crystal, space group, case, method, remark, result, expt.
SbB₂N₃, "Cmc2₁, no. 36", -, SevenNet-l3i5 (machine-learned potential), -, shear modulus (VRH average) 33.01 GPa; E_Hill 85.60 GPa; Poisson's ratio from the Hill-averaged bulk and shear moduli 0.297; polycrystalline longitudinal sound velocity 4.694 km s⁻¹; shear sound speed (polycrystalline) 2.524 km s⁻¹; Debye temperature Θ_D from the average sound velocity 390.7 K, -
Ba₂PCl, "R-3m, no. 166", "uniaxial [11-20] strain of +1.6%, laterally clamped", revPBE+D3(BJ), -, calculated energy gap 1.29 eV, -
WCu, "R-3m, no. 166", under biaxial strain of -1.5% in the (0001) plane, SevenNet-0 (machine-learned potential), -, strain energy 23.98 meV per atom; mean biaxial stress (tension positive) -18.52 GPa, -
Ni₂W₃, "Immm, no. 71", -, AM05, -, average volume per atom 13.6 Å³/atom, -
InNaO, "P4/mmm, no. 123", under biaxial strain of -0.5% in the (001) plane, DFT-PBEsol, -, density of states within about 0.2 eV of the Fermi energy 0.220 states/eV per atom; strain energy 0.398 meV per atom; mean biaxial stress (tension positive) -0.513 GPa, -
WMoS4, P-6m2, +2% biaxial strain in the (0001) plane, GFN1-xTB (tight binding), doubtful: it relaxed to a cell whose proportions differ from the given one's by over 8%, average volume per atom 17.9 Å³/atom, -
CuMn₅O₈, "I-4m2, no. 119", -, PBE+U, -, largest atomic spin magnetic moment 4.550 Bohr magnetons, -
cubic CsPbBr3, Pm-3m, -, DFT-PBE, -, average volume per atom 43.4 Å³/atom, volume 40.45 Å³/atom (diffraction)
Mg₃Bi₂S₂Cl₈, "C2/m, no. 12", -, r2SCAN+D3(BJ), -, E_form -1.41 eV atom⁻¹, -
Mg₂AsTe₂, "P6₃/mmc, no. 194", at 6 GPa, TPSS, -, density of states within about 0.2 eV of the Fermi energy 0.660 states/eV per atom, -
MnFeBr₄, -, "two-dimensional structure, uniaxial ΔL/L_0 = +4% along the in-plane direction orthogonal to a shortest lattice vector", DFT-r2SCAN, -, magnetization M 1.50 μ_B/atom, -
CaCoO2, P4/mmm, -1.6% uniaxial strain along [100], BLYP+U, -, magnetization M 0.65 μ_B/atom, -
InGa₄P₄Sb, "R3m, no. 160", under uniaxial strain of +1% in the [0001] direction, DFT-r2SCAN, -, strain energy 1.008 meV per atom; stress along the uniaxial loading direction (positive for tension) 1.430 GPa, -
CdMnO2, C2/m, +0.8% uniaxial strain along [100], DFT-PBE, -, longest Cd–neighbour distance in the first coordination sphere 2.408 angstrom; mean ε_trans -0.256 %, -
nisbite (NiSb₂), -, under biaxial strain of +2.4% in the (001) plane, DFT-PBEsol, -, density of states within about 0.2 eV of the Fermi energy 0.488 states/eV per atom, -
ice XI (H₂O), -, -, DFT (LDA), -, energy per atom referenced to the C2221 structure -14.22 meV per atom, -
SrBaZr2O6, P4/mmm, -, HSE06@PBE, -, calculated energy gap 5.11 eV, -
AlGa₃B₄N₄P₄, "P-6m2, no. 187", under biaxial strain of +2% in the (0001) plane, mBJ, -, calculated lowest direct band-gap energy E_dir 0.940 eV, -
Ga₃Al₃As₅Sb, "Cm, no. 8", under biaxial strain of +2% in the (001) plane, DFT-PBE, -, strain energy 8.171 meV per atom; mean biaxial stress (tension positive) 2.579 GPa, -
MoW₃S₈, "Imm2, no. 44", under uniaxial strain of +1.2% in the [001] direction, vdW-DF-cx, -, calculated lowest direct band-gap energy E_dir 1.606 eV, "Mo0.25W0.75S2 (alloy, P63/mmc): band gap 2.27 eV (1 layer, 300 K, scanning tunnelling spectroscopy)"
M'-YTaO₄, -, under biaxial strain of +1.2% in the (001) plane, PET-MAD-S 1.6 (machine-learned potential), -, average volume per atom 12.4 Å³/atom, unstrained YTaO4 (P2/c): volume 12.22 Å³/atom (diffraction)
Hf₂ZrSiO₈, "P2, no. 3", cell parameters taken from Hf₂ZrTiO₈, DFT-PBE, doubtful, hole effective mass (harmonic mean over directions) 4.078 m_0, -
SnGe₄Si, "P3m1, no. 156", "-2.25% biaxial strain in (11-20), no Poisson relaxation", DFT-PBE, without LO-TO splitting, ω_max(Γ) 382 1/cm, -
In₂SeS, "P-6m2, no. 187", under biaxial strain of -2% in the (0001) plane, PBE0@PBE, -, calculated lowest direct band-gap energy E_dir 2.342 eV, -
HgZnSeTe, "R3m, no. 160", "uniaxial [11-20] strain of +2%, laterally clamped", Stillinger-Weber (force field), -, minimum optical phonon frequency ω_min at the Γ point (imaginary modes negative) 56.09 1/cm, -
C, -, "two-dimensional structure, biaxial in-plane strain ε = -1.2%", DFT-r2SCAN, -, strain energy 10.65 meV per atom; average in-plane stress (tensile positive) -5.468 N/m, -
Pb₂NbTiO₆, "P4/mmm, no. 123", "+3.6% biaxial strain in (110), no Poisson relaxation", DFT (LDA), -, average distance from each atom to its closest neighbor 2.164 angstrom; minimum first-shell coordination distance d_min of Ti 2.013 angstrom; longest Ti–neighbour distance in the first coordination sphere 2.037 angstrom, -
Nb₄S₅Se₃, "P3m1, no. 156", -, GFN1-xTB (tight binding), -, average volume per atom 16.5 Å³/atom, -
Zr2Ge2TeO, P4mm, -, DFT-PBE, -, E_form -0.98 eV atom⁻¹, -
Li₂TaNbO₆, "Pmm2, no. 25", -, DFT (LDA), doubtful: it includes the strain energy of another functional's geometry, E_form -2.95 eV atom⁻¹, -
LiSiNO, "Pca2₁, no. 29", under uniaxial strain of -1.2% in the [010] direction, PBE+D3, -, calculated lowest direct band-gap energy E_dir 5.527 eV, -
MnFe₂Co₈Ni, "Cmm2, no. 35", -, DFT-PBE, -, cell parameter a 3.543 angstrom; b 10.63 angstrom; cell parameter along the c axis 7.132 angstrom; theoretical density 8.618 g/cc; average distance from each atom to its closest neighbor 2.463 angstrom; minimum first-shell coordination distance d_min of Mn 2.534 angstrom, -